Simulation summary

Ni3Fe (space group I4/mmm), substitutional Ga impurity at the Fe site (Ga_Fe), substitution level 1/8
functional: PBEsol
density of states within about 0.4 eV of the Fermi level: 0.996 states/eV per atom
spin polarisation near the Fermi level: -49.91 %
net spin moment of the cell: 31.86 μB
largest spin moment on one atom: 2.739 μB

HfSiO4 (space group Cmmm), (0 1 0) surface plane, 6.5 Å thick
functional: HSE06@PBE
theoretical band gap: 4.1 eV
lab value: bulk HfSiO4 (amorphous): band gap = 6.0 eV

zinc-blende InP (space group F-43m), (110) surface, 12.5 Å film
functional: PBEsol
theoretical band gap: 1.1 eV
lab value: bulk InP (zincblende, F-43m): band gap = 1.42 eV

ReSTe (space group F-43m), (0 0 1) surface plane, 15.0 Å thick
functional: PBE
remark: doubtful: it includes the strain energy of another functional's geometry
surface energy: 0.5 J/m2

Ta3WN4 (space group P-6m2), neutral Ta-on-W antisite defect (Ta_W), cell size N_atoms = 32
functional: WC
density of states within about 0.4 eV of the Fermi level: 0.220 states/eV per atom

hexagonal-diamond Ge, (10-11) surface plane, hydrogen-terminated film, 17.1 Å thick
functional: PBE
ionization energy: 4.3 eV

cubic BP, (1 1 0) surface plane, 14.4 Å thick
functional: PBEsol
surface energy: 2.2 J/m2

TiC2O6 (space group C222)
functional: PBEsol
theoretical band gap: 2.7 eV